{"formula": "Sc3Rh3GeAs2", "sg": "P-62m, #189", "xc": "r²SCAN", "ħω_p (intraband, unscreened) [eV]": 3.69, "lowest principal unscreened plasma frequency [eV]": 2.57, "lowest volume plasmon energy E_p [eV]": 18.06, "solar absorptance α_s (opaque) [%]": 51, "visible light transmittance of a 10 nm film [%]": 28, "hyperbolic window width [eV]": 0.25}
{"formula": "ScHfGe", "sg": "P4/nmm", "xc": "r²SCAN", "ħω_p (intraband, unscreened) [eV]": 3.05, "lowest principal unscreened plasma frequency [eV]": 1.70, "lowest volume plasmon energy E_p [eV]": 16.53, "solar absorptance α_s (opaque) [%]": 49, "visible light transmittance of a 10 nm film [%]": 22, "hyperbolic window width [eV]": 0.00}
{"formula": "Ti6Ge2Si", "sg": "P-62m, #189", "xc": "r²SCAN", "ħω_p (intraband, unscreened) [eV]": 2.63, "lowest principal unscreened plasma frequency [eV]": 1.67, "lowest volume plasmon energy E_p [eV]": 18.16, "plasmonic quality factor −ε_1/ε_2 at 633 nm": 0.23, "solar absorptance α_s (opaque) [%]": 45, "visible light transmittance of a 10 nm film [%]": 33}
{"formula": "V2Ru", "sg": "Cmcm, #63", "xc": "r²SCAN", "ħω_p (intraband, unscreened) [eV]": 5.02, "lowest principal unscreened plasma frequency [eV]": 4.88, "lowest volume plasmon energy E_p [eV]": 10.63, "solar absorptance α_s (opaque) [%]": 36, "visible light transmittance of a 10 nm film [%]": 10, "hyperbolic window width [eV]": 0.00}
{"formula": "rutile CrO2", "sg": "P42/mnm", "xc": "r2SCAN+U", "ħω_p (intraband, unscreened) [eV]": 2.07, "lowest principal unscreened plasma frequency [eV]": 1.80, "lowest volume plasmon energy E_p [eV]": 10.29, "solar absorptance α_s (opaque) [%]": 68, "visible light transmittance of a 10 nm film [%]": 81, "hyperbolic window width [eV]": 0.00, "measured": "CrO2 (rutile, P42/mnm): plasma energy 2 eV (film, approximate, decoupled (unscreened) plasma energy, optical reflectivity)"}
{"formula": "Rh4AsP", "sg": "R-3m, #166", "xc": "r²SCAN", "ħω_p (intraband, unscreened) [eV]": 6.23, "lowest principal unscreened plasma frequency [eV]": 5.96, "lowest volume plasmon energy E_p [eV]": 22.09, "solar absorptance α_s (opaque) [%]": 41, "visible light transmittance of a 10 nm film [%]": 26, "hyperbolic window width [eV]": 0.00}
{"formula": "Ca3IrIn3Ge2", "sg": "P-62m, #189", "xc": "r²SCAN", "ħω_p (intraband, unscreened) [eV]": 3.43, "lowest principal unscreened plasma frequency [eV]": 3.24, "lowest volume plasmon energy E_p [eV]": 12.95, "solar absorptance α_s (opaque) [%]": 49, "visible light transmittance of a 10 nm film [%]": 24, "hyperbolic window width [eV]": 0.00}
{"formula": "Ni3Ir2", "sg": "R-3m, #166", "xc": "r²SCAN", "ħω_p (intraband, unscreened) [eV]": 6.58, "plasmonic quality factor −ε_1/ε_2 at 633 nm": 0.55, "solar absorptance α_s (opaque) [%]": 26, "visible light transmittance of a 10 nm film [%]": 14, "mean interband ε″ (800–2500 nm)": 58}
{"formula": "Ag3Au2Bi2", "sg": "C2/m, #12", "xc": "r²SCAN", "ħω_p (intraband, unscreened) [eV]": 4.76, "lowest principal unscreened plasma frequency [eV]": 4.35, "lowest volume plasmon energy E_p [eV]": 10.23, "plasmonic quality factor −ε_1/ε_2 at 633 nm": 0.51, "solar absorptance α_s (opaque) [%]": 32, "visible light transmittance of a 10 nm film [%]": 20}
{"formula": "Pt2AuZn8", "sg": "Immm, #71", "xc": "r²SCAN", "ħω_p (intraband, unscreened) [eV]": 6.51, "lowest principal unscreened plasma frequency [eV]": 5.19, "lowest volume plasmon energy E_p [eV]": 13.09, "plasmonic quality factor −ε_1/ε_2 at 633 nm": 1.1, "solar absorptance α_s (opaque) [%]": 26, "visible light transmittance of a 10 nm film [%]": 29}
{"formula": "SrPd2Al2", "sg": "P4/nmm", "xc": "r²SCAN", "ħω_p (intraband, unscreened) [eV]": 5.02, "lowest principal unscreened plasma frequency [eV]": 3.66, "lowest volume plasmon energy E_p [eV]": 11.81, "plasmonic quality factor −ε_1/ε_2 at 633 nm": 1.0, "solar absorptance α_s (opaque) [%]": 26, "visible light transmittance of a 10 nm film [%]": 39}
{"formula": "rocksalt ScAs", "xc": "r²SCAN", "ħω_p (intraband, unscreened) [eV]": 2.60, "lowest volume plasmon energy E_p [eV]": 0.63, "width of the transparency window above the plasmon [eV]": 0.00, "solar absorptance α_s (opaque) [%]": 58, "visible light transmittance of a 10 nm film [%]": 31, "mean interband ε″ (800–2500 nm)": 7.8}
{"formula": "Ba2Ga3Al5", "sg": "Ibam", "xc": "r²SCAN", "ħω_p (intraband, unscreened) [eV]": 3.49, "lowest principal unscreened plasma frequency [eV]": 2.03, "lowest volume plasmon energy E_p [eV]": 12.05, "solar absorptance α_s (opaque) [%]": 40, "visible light transmittance of a 10 nm film [%]": 13, "hyperbolic window width [eV]": 0.00}
{"formula": "Zr2SiAsS2", "sg": "P-4m2, #115", "xc": "r²SCAN", "ħω_p (intraband, unscreened) [eV]": 4.15, "lowest principal unscreened plasma frequency [eV]": 1.26, "lowest volume plasmon energy E_p [eV]": 19.64, "solar absorptance α_s (opaque) [%]": 52, "visible light transmittance of a 10 nm film [%]": 31, "hyperbolic window width [eV]": 0.49}
{"formula": "TaPtAl", "sg": "I4mm, #107", "xc": "r²SCAN", "ħω_p (intraband, unscreened) [eV]": 3.66, "lowest principal unscreened plasma frequency [eV]": 3.61, "lowest volume plasmon energy E_p [eV]": 19.81, "interband absorption edge [eV]": 0.49, "solar absorptance α_s (opaque) [%]": 45, "visible light transmittance of a 10 nm film [%]": 20}
{"formula": "La2Cu5Ga3", "sg": "Ibam, #72", "xc": "r²SCAN", "ħω_p (intraband, unscreened) [eV]": 3.43, "lowest principal unscreened plasma frequency [eV]": 3.26, "lowest volume plasmon energy E_p [eV]": 12.92, "plasmonic quality factor −ε_1/ε_2 at 633 nm": 0.65, "solar absorptance α_s (opaque) [%]": 34, "visible light transmittance of a 10 nm film [%]": 36}
{"formula": "ScAlGe", "sg": "Pnma, #62", "xc": "r²SCAN", "ħω_p (intraband, unscreened) [eV]": 3.01, "lowest principal unscreened plasma frequency [eV]": 2.39, "lowest volume plasmon energy E_p [eV]": 16.02, "solar absorptance α_s (opaque) [%]": 43, "visible light transmittance of a 10 nm film [%]": 24, "hyperbolic window width [eV]": 0.00}
{"formula": "La2NiZn3Ga4", "sg": "P-4m2, #115", "xc": "r²SCAN", "ħω_p (intraband, unscreened) [eV]": 4.39, "lowest principal unscreened plasma frequency [eV]": 3.82, "lowest volume plasmon energy E_p [eV]": 13.38, "plasmonic quality factor −ε_1/ε_2 at 633 nm": 0.16, "solar absorptance α_s (opaque) [%]": 39, "visible light transmittance of a 10 nm film [%]": 23}
{"formula": "HfTiIr2", "sg": "Cmcm, #63", "xc": "r²SCAN", "ħω_p (intraband, unscreened) [eV]": 4.37, "lowest principal unscreened plasma frequency [eV]": 3.83, "lowest volume plasmon energy E_p [eV]": 14.48, "solar absorptance α_s (opaque) [%]": 43, "visible light transmittance of a 10 nm film [%]": 21, "hyperbolic window width [eV]": 0.00}
{"formula": "SnTaTe2", "sg": "P63/mmc", "xc": "r2SCAN+rVV10", "ħω_p (intraband, unscreened) [eV]": 3.52, "lowest principal unscreened plasma frequency [eV]": 1.98, "lowest volume plasmon energy E_p [eV]": 17.52, "solar absorptance α_s (opaque) [%]": 53, "visible light transmittance of a 10 nm film [%]": 34, "hyperbolic window width [eV]": 0.00}
{"formula": "La2YAl2", "sg": "Immm, #71", "xc": "r²SCAN", "ħω_p (intraband, unscreened) [eV]": 3.21, "lowest principal unscreened plasma frequency [eV]": 2.90, "lowest volume plasmon energy E_p [eV]": 12.46, "plasmonic quality factor −ε_1/ε_2 at 633 nm": 0.13, "solar absorptance α_s (opaque) [%]": 41, "visible light transmittance of a 10 nm film [%]": 24}
{"formula": "Pt2SbAs", "sg": "P3m1, #156", "xc": "r²SCAN", "ħω_p (intraband, unscreened) [eV]": 6.41, "lowest principal unscreened plasma frequency [eV]": 5.11, "lowest volume plasmon energy E_p [eV]": 14.63, "plasmonic quality factor −ε_1/ε_2 at 633 nm": 0.14, "solar absorptance α_s (opaque) [%]": 33, "visible light transmittance of a 10 nm film [%]": 20}
{"formula": "Y2Mg3Ru2", "sg": "C2/m, #12", "xc": "r²SCAN", "ħω_p (intraband, unscreened) [eV]": 3.01, "lowest principal unscreened plasma frequency [eV]": 2.71, "lowest volume plasmon energy E_p [eV]": 11.59, "plasmonic quality factor −ε_1/ε_2 at 633 nm": 0.15, "solar absorptance α_s (opaque) [%]": 40, "visible light transmittance of a 10 nm film [%]": 24}
{"formula": "Sc4TeSe2", "sg": "Cmcm, #63", "xc": "r²SCAN", "ħω_p (intraband, unscreened) [eV]": 2.22, "lowest principal unscreened plasma frequency [eV]": 2.03, "lowest volume plasmon energy E_p [eV]": 17.18, "plasmonic quality factor −ε_1/ε_2 at 633 nm": 0.30, "solar absorptance α_s (opaque) [%]": 46, "visible light transmittance of a 10 nm film [%]": 40}
{"formula": "Y2Ag4Zn3", "sg": "Fmmm, #69", "xc": "r²SCAN", "ħω_p (intraband, unscreened) [eV]": 4.85, "lowest principal unscreened plasma frequency [eV]": 4.61, "lowest volume plasmon energy E_p [eV]": 11.44, "plasmonic quality factor −ε_1/ε_2 at 633 nm": 0.76, "solar absorptance α_s (opaque) [%]": 35, "visible light transmittance of a 10 nm film [%]": 37}
{"formula": "YCuAl", "sg": "P-62m", "xc": "r²SCAN", "ħω_p (intraband, unscreened) [eV]": 3.85, "lowest principal unscreened plasma frequency [eV]": 3.55, "lowest volume plasmon energy E_p [eV]": 14.04, "plasmonic quality factor −ε_1/ε_2 at 633 nm": 0.04, "solar absorptance α_s (opaque) [%]": 43, "visible light transmittance of a 10 nm film [%]": 26}
{"formula": "TbRu2P2", "sg": "I4/mmm", "xc": "r²SCAN", "ħω_p (intraband, unscreened) [eV]": 4.37, "lowest principal unscreened plasma frequency [eV]": 3.76, "solar absorptance α_s (opaque) [%]": 48, "visible light transmittance of a 10 nm film [%]": 32, "mean interband ε″ (800–2500 nm)": 22}
{"formula": "Ca4ScTe5", "sg": "I4/mmm, #139", "xc": "r2SCAN+rVV10", "ħω_p (intraband, unscreened) [eV]": 1.95, "lowest principal unscreened plasma frequency [eV]": 0.72, "lowest volume plasmon energy E_p [eV]": 14.43, "interband absorption edge [eV]": 0.61, "solar absorptance α_s (opaque) [%]": 77, "visible light transmittance of a 10 nm film [%]": 84}
{"formula": "PdTe2", "sg": "Pa-3, #205", "xc": "r²SCAN", "ħω_p (intraband, unscreened) [eV]": 3.16, "lowest volume plasmon energy E_p [eV]": 5.70, "plasmonic quality factor −ε_1/ε_2 at 633 nm": 0.37, "solar absorptance α_s (opaque) [%]": 39, "visible light transmittance of a 10 nm film [%]": 26, "mean interband ε″ (800–2500 nm)": 35, "measured": "PdTe2 (P-3m1): plasma energy 4.5 eV (roughly, in the basal plane, at a low temperature, from the optical conductivity's spectral weight, on a single crystal)"}
{"formula": "Ba2NdIrO6", "sg": "Fm-3m", "xc": "r²SCAN", "ħω_p (intraband, unscreened) [eV]": 1.92, "lowest volume plasmon energy E_p [eV]": 0.96, "width of the transparency window above the plasmon [eV]": 1.49, "solar absorptance α_s (opaque) [%]": 79, "visible light transmittance of a 10 nm film [%]": 85, "mean interband ε″ (800–2500 nm)": 0.21}
{"formula": "HfZrCSe", "sg": "P-6m2", "xc": "r²SCAN", "ħω_p (intraband, unscreened) [eV]": 3.01, "lowest principal unscreened plasma frequency [eV]": 2.28, "lowest volume plasmon energy E_p [eV]": 19.99, "plasmonic quality factor −ε_1/ε_2 at 633 nm": 0.16, "solar absorptance α_s (opaque) [%]": 49, "visible light transmittance of a 10 nm film [%]": 43}
{"formula": "La2In8Ga", "sg": "P4/mmm, #123", "xc": "r²SCAN", "ħω_p (intraband, unscreened) [eV]": 4.84, "lowest principal unscreened plasma frequency [eV]": 4.59, "lowest volume plasmon energy E_p [eV]": 11.71, "plasmonic quality factor −ε_1/ε_2 at 633 nm": 0.86, "solar absorptance α_s (opaque) [%]": 26, "visible light transmittance of a 10 nm film [%]": 22}